DFT results

TlIrTe2 (No. 164) by optB88-vdW -> density of states within about 0.2 eV of the Fermi level 0.271 states/eV per atom, mean Fermi velocity 3.775 10⁵ m/s, shear modulus (Hill average) 22.19 GPa, Young's modulus (Hill average) 58.01 GPa, elastic constant C11 94.72 GPa, elastic constant C12 40.73 GPa
WVMo2S8 (P-6m2) by rVV10 -> bulk modulus 57 GPa
MgHg2Se3 (No. 186) by ωB97X -> computed smallest direct gap 4.733 eV
alpha-GeSe (No. 62), +1% axial strain in the [010] direction by DFT-LDA (remark: without LO-TO splitting) -> top optical phonon 216 cm-1; vs experiment: unstrained GeSe (gamma, hexagonal layered, P63mc): highest zone-centre phonon 269 cm⁻¹ (Raman spectroscopy)
TiNbMoGa (No. 99) by HSE -> energy of formation -0.4 eV/atom
Sb4Se4ICl3 (Cm) by r2SCAN+D3(BJ) -> volume 30 Å³/atom
WN (No. 221), (001) in-plane biaxial strain of -2% by HSE -> volume 11 Å³/atom; vs experiment: unstrained WN (P-6m2): volume 10.23 Å³/atom (diffraction)
Cs3LaSc2S6 (No. 8) by r²SCAN -> volume 28 Å³/atom
La3TaO7 (C2221) by GGA-PBEsol (remark: without LO-TO splitting) -> top optical phonon 807 cm-1
Sc2MoAl3 (R-3m) by PBEsol+DMFT -> largest lasting moment of a d shell in the paramagnet 0.157 μB, largest instantaneous moment of a d shell 1.792 μB, mass enhancement of the quasiparticles 1.051
Ba3As2P4N8O6 (No. 2), +2.4% axial strain in the [001] direction by TM -> volume 14 Å³/atom
La6N2O2SeS3 (No. 8) by SevenNet-0 (machine-learned potential) -> energy of formation -2.4 eV/atom
LuInSe2 (No. 160), (0001) in-plane biaxial strain of +1% by r2SCAN+rVV10 -> volume 27 Å³/atom
MnFeTe2 (P-4m2) by N12-SX -> largest spin moment on one atom 3.291 μB
spinel Fe2PbO4 by r²SCAN (remark: not the ground state; doubtful: two programs disagree under PBEsol) -> density of states within about 0.4 eV of the Fermi level 0.275 states/eV per atom
LaRu2RhB2 (No. 65), same cell size and shape as YRu2RhB2 by GGA-PBEsol -> electron-phonon coupling constant λ 0.425, electrons' mean free path at 300 K 5.935 nm